Simulation summary

Calculations on Al1 Cl2 Cu1 F2 (P4mm) with LDA yield a cell volume per atom of 15.6 Å3/atom.
With LDA, we obtain for Cs2PbSnBr6 (P4/m) (at 4 GPa) a cell volume per atom of 32.3 Å3/atom.
With MACE-MPA-0 (machine-learned potential), we obtain for Cs1 La1 O2 (P63/mmc) a cell volume per atom of 21.7 Å3/atom.
Calculations on ZrTi7N4 (Cm) with PBEsol yield a cell volume per atom of 12.5 Å3/atom.
With MACE-MPA-0 (machine-learned potential), we obtain for Cu2GaAlSe4 (I-4) (-1.5% uniaxial strain along [001]) a cell volume per atom of 22.4 Å3/atom.
With PBE+U, we obtain for Ag2CoSnO4 (Pc) a cell volume per atom of 15.6 Å3/atom.
Calculations on cubic BaCl2 (uniaxial strain ε = -0.75% along [001]) with PBE yield a cell volume per atom of 33.3 Å3/atom. Experimentally, unstrained BaCl2 (Fm-3m) has a volume of 32.95 Å³/atom (diffraction).
With PBE+D3(BJ), we obtain for WMo4S10 (Cm) a cell volume per atom of 17.2 Å3/atom.
With PBE, we obtain for Ga2 La1 O6 Y1 (R32) a cell volume per atom of 11.8 Å3/atom.
Calculations on ordered BiTeCl0.5I0.5 (P3m1) with optB88-vdW yield a cell volume per atom of 36.5 Å3/atom.
Calculations on LiNa7O4 (C2/m) with MACE-MPA-0 (machine-learned potential) yield a cell volume per atom of 15.8 Å3/atom.
With PBE, we obtain for Mg6Zn2AlN (P4/mmm) a cell volume per atom of 21.7 Å3/atom.
Calculations on Pt2In3Ga (P-4m2) (at 3 GPa) with PBE yield a cell volume per atom of 20.8 Å3/atom.
Calculations on Pd1 Si2 Ti1 (P4/mmm) with PBE yield a cell volume per atom of 14.3 Å3/atom.
Calculations on Al3 In3 N5 P1 (P3m1) with r2SCAN yield a cell volume per atom of 14.2 Å3/atom.
Calculations on Bi1 Ga1 Ge1 S4 (I-4m2) with PET-MAD-S 1.6 (machine-learned potential) yield a cell volume per atom of 21.9 Å3/atom.
With PET-MAD-S 1.6 (machine-learned potential), we obtain for chalcopyrite CuInS2 a cell volume per atom of 21.2 Å3/atom. Experiment gives it a volume of 21.22 Å³/atom (diffraction).
Calculations on CuSbTe2 (R3m) with PBE yield a cell volume per atom of 32.6 Å3/atom.
With rev-vdW-DF2, we obtain for PbSnS2 (P3m1) a cell volume per atom of 31.6 Å3/atom.
With revPBE, we obtain for Cd1 Zn2 (P6/mmm) a cell volume per atom of 18.4 Å3/atom.
Calculations on Ag1 Mo1 P2 Se6 (C2) with LDA yield a cell volume per atom of 22.5 Å3/atom.
With LDA, we obtain for Hf1 S1 Se1 (P3m1) (biaxially strained by +1.5% in the (0001) plane) a cell volume per atom of 22.6 Å3/atom.
Calculations on Ag1 Cu1 Ni2 Pd2 (Amm2) with PBEsol yield a cell volume per atom of 15.1 Å3/atom.
With PBEsol, we obtain for In2 N8 Si3 Zn3 (Pm) (uniaxial strain ε = -0.5% along [100]) a cell volume per atom of 11.5 Å3/atom.
With PBEsol, we obtain for beta-tridymite SiO2 (P63/mmc) (uniaxial strain ε = -2.4% along [11-20]) a cell volume per atom of 17.2 Å3/atom. When unstrained SiO2 (P63/mmc) is measured, the volume is 15.23 Å³/atom (diffraction).
With r2SCAN, we obtain for Ga5AlN6 (R3) (+1% uniaxial strain along [0001]) a cell volume per atom of 11.3 Å3/atom.
Calculations on B2 ZrRh with r2SCAN yield a cell volume per atom of 17.6 Å3/atom. Experimentally, it has a volume of 17.89 Å³/atom (diffraction).
With PBE, we obtain for Cd1 Sn1 Te4 Tl2 (I-42m) a cell volume per atom of 34.5 Å3/atom. Experimentally, it has a volume of 32.02 Å³/atom (175 K, diffraction).
Calculations on ordered ZrGe0.5Si0.5O4 (I-4) (uniaxial strain ε = -2.4% along [001]) with rigid-ion Morse (force field) yield a cell volume per atom of 10.1 Å3/atom.
With PET-MAD-S 1.6 (machine-learned potential), we obtain for TaSnS2 (P63/mmc) (+1% biaxial strain in the (0001) plane) a cell volume per atom of 21.5 Å3/atom. As measured, unstrained TaSnS2 (P63/mmc) has a volume of 20.49 Å³/atom (diffraction).
With PBE+U, we obtain for Cu1 O8 Sc1 W2 (P2) a cell volume per atom of 11.9 Å3/atom.
Calculations on B2 Fe1 Pt1 (Amm2) with LDA (remark: doubtful) yield a cell volume per atom of 9.0 Å3/atom.